Compound & Symmetry & System & Method & Result & measured \\
\hline
In$_2$AlGaB$_2$N$_6$ & No. 1 & under 4.5 GPa & HISS+SOC & computed lowest direct band-gap energy E$_{dir}$ 4.083 eV & - \\
CsRbAu$_2$Cl$_2$F$_4$ & No. 8 & - & HSEsol & computed lowest direct band-gap energy E$_{dir}$ 2.664 eV & - \\
hexagonal perovskite Ba$_5$Ta$_4$O$_{15}$ & - & +1.6% strain applied along the [1$\bar{1}$00] axis & HSE06 hybrid DFT & computed lowest direct band-gap energy E$_{dir}$ 4.637 eV; strain energy 2.191 meV per atom; applied uniaxial stress (σ > 0 for tension) 3.006 GPa & - \\
Be$_2$PN$_3$ & No. 36 & - & HISS & computed lowest direct band-gap energy E$_{dir}$ 7.233 eV & - \\
AlSb & No. 216 & -2% strain applied along the [111] axis & LMBJ & computed lowest direct band-gap energy E$_{dir}$ 1.988 eV & unstrained AlSb (zincblende, F-43m): smallest direct gap 2.22 eV (298 K, electroreflectance) \\
Sn3GeS2Se6 & P3m1 & -1.6% biaxial strain in the (0001) plane & HSE06+D3(BJ) & computed lowest direct band-gap energy E$_{dir}$ 1.111 eV; strain energy 6.026 meV per atom; ⟨σ$_∥$⟩ (tension positive) -2.641 GPa & - \\
CsAuF$_6$ & No. 148 & - & SOGGA11-X & computed lowest direct band-gap energy E$_{dir}$ 7.112 eV & - \\
delafossite AgInO$_2$ & No. 166 & +2.4% axial strain along [1$\bar{1}$00] at fixed cross-section & HSEsol & computed lowest direct band-gap energy E$_{dir}$ 2.517 eV; strain energy 4.831 meV per atom; applied uniaxial stress (σ > 0 for tension) 4.405 GPa & unstrained AgInO2 (3-layer polytype, R-3m): smallest direct gap 3.0 eV (powder, diffuse reflectance) \\